Crystal & Symmetry & System & Method & Remark & Result & experimental value \\
\hline
Sr$_{3}$MnN$_{3}$ & Cmcm, #63 & Cd on the Mn site (Cd$_{Mn}$), on 1 of 4 sublattice sites & CAM-B3LYP & doubtful: the result may owe much to the strain of another method's geometry & calculated widest gap near the Fermi level 3.409 eV; calculated gap between filled and empty levels 3.409 eV & - \\
Sn2Ge3SiN8 & R3m & neutral H interstitial, 28-atom cell & DFT-HSE06 & - & calculated widest gap near the Fermi level 2.566 eV; calculated gap between filled and empty levels 0.000 eV & - \\
K$_{2}$TaNbO$_{6}$ & Imm2, #44 & - & rev-vdW-DF2 & - & calculated widest gap near the Fermi level 2.026 eV; calculated gap between filled and empty levels 2.026 eV & KTa0.5Nb0.5O3 (alloy): band gap 3.6 eV \\
Cd$_{4}$Zn$_{4}$S$_{7}$Se & P3m1, #156 & - & r2SCAN+rVV10 & - & calculated widest gap near the Fermi level 1.660 eV; calculated gap between filled and empty levels 1.660 eV & - \\
Mg3Cd3Se2Te4 & P3m1 & - & MN12-SX & - & calculated widest gap near the Fermi level 1.776 eV; calculated gap between filled and empty levels 1.776 eV & - \\
ScCd$_{3}$InO$_{6}$ & R3m, #160 & - & DFT-HSE06 & - & calculated widest gap near the Fermi level 1.741 eV; calculated gap between filled and empty levels 1.741 eV & - \\
ZrSnSe$_{4}$ & Cmc2$_{1}$, #36 & Bi on the Zr site (Bi$_{Zr}$), on 1 of 6 sublattice sites & rVV10 & - & calculated widest gap near the Fermi level 0.365 eV; calculated gap between filled and empty levels 0.000 eV & - \\
Cu$_{2}$ZnSiS$_{4}$ & Pmn2$_{1}$, #31 & - & DD-PBE0 & - & calculated widest gap near the Fermi level 2.538 eV; calculated gap between filled and empty levels 2.538 eV & band gap 2.99 eV (wurtz-stannite, indirect, E perpendicular to c, extrapolated to 0 K) \\
Ge & P43212 & - & DFT-HSE06 & - & calculated widest gap near the Fermi level 0.938 eV; calculated gap between filled and empty levels 0.938 eV & - \\
SnZrBr6 & C2/m & - & DD-RSH-CAM & - & calculated widest gap near the Fermi level 3.141 eV; calculated gap between filled and empty levels 3.141 eV & - \\
chalcopyrite AgAlSe$_{2}$ & - & - & r2SCANh & - & calculated widest gap near the Fermi level 2.417 eV; calculated gap between filled and empty levels 2.417 eV & band gap 2.55 eV (chalcopyrite) \\
BeTe & F-43m & - & TASK & - & calculated widest gap near the Fermi level 3.120 eV; calculated gap between filled and empty levels 3.120 eV & band gap 2.8 eV (indirect) \\
hexagonal InGaO$_{3}$ & P6$_{3}$/mmc, #194 & Bi on the In site (Bi$_{In}$), on 1 of 6 sublattice sites & DFT-HSE06 & - & calculated widest gap near the Fermi level 2.664 eV; calculated gap between filled and empty levels 2.664 eV & undoped InGaO3 (β-Ga2O3 type, C2/m): band gap 3.3 eV (approximate) \\
Cs2AgAuCl6 & I4/mmm & I substituting for Cl (next to 1 Ag), 1 in 24 & DFT-HSE06 & - & calculated widest gap near the Fermi level 1.994 eV; calculated gap between filled and empty levels 1.372 eV & - \\
Cs$_{2}$PdHgCl$_{6}$ & I4/mmm, #139 & - & RS-DDH & - & calculated widest gap near the Fermi level 3.065 eV; calculated gap between filled and empty levels 3.065 eV & - \\
MgAl$_{2}$O$_{4}$ & Cmcm, #63 & Cd on the Mg site (Cd$_{Mg}$), on 1 of 6 sublattice sites & DFT-HSE06 & - & calculated widest gap near the Fermi level 6.298 eV; calculated gap between filled and empty levels 6.298 eV & - \\
MgCd$_{3}$Zn$_{2}$O$_{6}$ & Cm, #8 & - & mBEEF & - & calculated widest gap near the Fermi level 0.990 eV; calculated gap between filled and empty levels 0.990 eV & - \\
TlCu2TaS4 & Pm & Zr substituting for Ta, 1 in 4 & DFT-HSE06 & - & calculated widest gap near the Fermi level 2.576 eV; calculated gap between filled and empty levels 0.000 eV & - \\
InPbClI$_{2}$ & - & 2D sheet & sX-LDA & - & calculated widest gap near the Fermi level 2.417 eV; calculated gap between filled and empty levels 2.417 eV & - \\
PbCd$_{3}$S$_{4}$ & Pm, #6 & neutral vacancy on the Pb sublattice (V$_{Pb}$), periodic cell with 32 atoms & DSH & - & calculated widest gap near the Fermi level 2.304 eV; calculated gap between filled and empty levels 2.304 eV & - \\
Zn$_{2}$SiO$_{4}$-V & Imma, #74 & - & BEEF-vdW & - & calculated widest gap near the Fermi level 2.223 eV; calculated gap between filled and empty levels 2.223 eV & Zn2SiO4 (willemite, R-3): band gap 5.4 eV \\
gamma-InSe & R3m, #160 & Pt on the Se site (Pt$_{Se}$) (site 2 of 2), on 1 of 14 sublattice sites & rVV10 & - & calculated widest gap near the Fermi level 0.541 eV; calculated gap between filled and empty levels 0.541 eV & undoped InSe (γ, R3m): band gap 1.25 eV (single crystal, 298 K, PL peak energy, exfoliated multilayer flake about 20 nm thick, photoluminescence) \\
Sn3GeO5 & P21 & neutral O vacancy (site 4 of 5), 36-atom cell & DFT-PBEsol & - & calculated widest gap near the Fermi level 1.355 eV; calculated gap between filled and empty levels 1.355 eV & - \\
CaGe2O5 & Pbam & In substituting for Ge (6-fold site), 1 in 8 & DFT-HSE06 & - & calculated widest gap near the Fermi level 3.456 eV; net spin moment of the cell 1 μB; largest spin moment on one atom 0.315 μB & - \\
FePtSb6 & C2/m & Co substituting for Pt, 1 in 4 & DFT-HSE06 & doubtful: the run may have ended in a false, metastable or unconverged electronic or spin state & calculated widest gap near the Fermi level 0.522 eV; calculated gap between filled and empty levels 0.522 eV; net spin moment of the cell 1 μB; largest spin moment on one atom 1.007 μB & - \\
delafossite LaCuO$_{2}$ & R$\bar{3}$m, #166 & - & DFT-HSE06 & - & calculated widest gap near the Fermi level 3.988 eV; calculated gap between filled and empty levels 3.988 eV & - \\
SrSi$_{7}$P$_{10}$ & P1, #1 & - & optB88-vdW & - & calculated widest gap near the Fermi level 0.807 eV; calculated gap between filled and empty levels 0.807 eV & - \\
monoclinic As$_{2}$Se$_{3}$ & - & - & vdW-DF-cx & - & calculated widest gap near the Fermi level 1.238 eV; calculated gap between filled and empty levels 1.238 eV & band gap 1.99 eV (an indirect gap, at 10 K, by electroabsorption, on a single crystal) \\
In$_{3}$GaP$_{4}$ & R3m, #160 & Sb on the P site (Sb$_{P}$) (site 4 of 8), on 1 of 24 sublattice sites & DFT-HSE06 & - & calculated widest gap near the Fermi level 0.974 eV; calculated gap between filled and empty levels 0.974 eV & In0.75Ga0.25P (P63mc): band gap 1.6 eV (nanostructure, 10 K, photoluminescence assigned to band-to-band emission) \\
chalcopyrite CdSiAs$_{2}$ & - & Tl on the Cd site (Tl$_{Cd}$), doped with 25% thallium & DFT-HSE06 & - & calculated widest gap near the Fermi level 0.322 eV; calculated gap between filled and empty levels 0.000 eV & undoped CdSiAs2 (chalcopyrite, I-42d): band gap 1.55 eV (at Γ) \\
Hg$_{3}$Zn$_{2}$Se$_{5}$ & Cm, #8 & Bi on the Hg site (Bi$_{Hg}$) (site 2 of 3), on 1 of 9 sublattice sites & DFT-PBEsol & - & calculated widest gap near the Fermi level 0.298 eV; calculated gap between filled and empty levels 0.000 eV & - \\
Mg$_{2}$SiO$_{4}$ & P$\bar{3}$m1, #164 & As on the Si site (As$_{Si}$), on 1 of 6 sublattice sites & DFT-r2SCAN & - & calculated widest gap near the Fermi level 2.795 eV; calculated gap between filled and empty levels 0.967 eV & undoped Mg2SiO4 (forsterite, Pnma): band gap 8.4 eV (single crystal) \\